Simulation summary

Crystal & Space group & Case & Theory & Remark & Result & measured \\
\hline
W2SO5 & P4mm & +1.2% shear strain between [001] and [110] & TM & doubtful: it relaxed to a cell whose proportions differ from the given one's by over 8% & calculated band-gap energy 0.72 eV & - \\
ScSiO & R-3m, rhombohedral & lattice fixed to that of YSiO & DFT-HSE06 & - & CBM effective mass 0.68 m0 & - \\
potassium hexachlorotantalate(IV) & Fm-3m, cubic & - & MACE-MPA-0 (machine-learned potential) & - & formation energy per atom -1.75 eV atom⁻¹ & formation enthalpy -1684 kJ/mol (powder, 298.15 K, National Bureau of Standards evaluation of thermochemical measurements) \\
HfZr2Se6 (hafnium zirconium selenide) & P-31c, trigonal & - & r2SCAN0 & doubtful: it includes the strain energy of another functional's geometry & total energy minus that of the P-31m configuration in which 67% of pairs are unlike -0.027 meV atom⁻¹ & - \\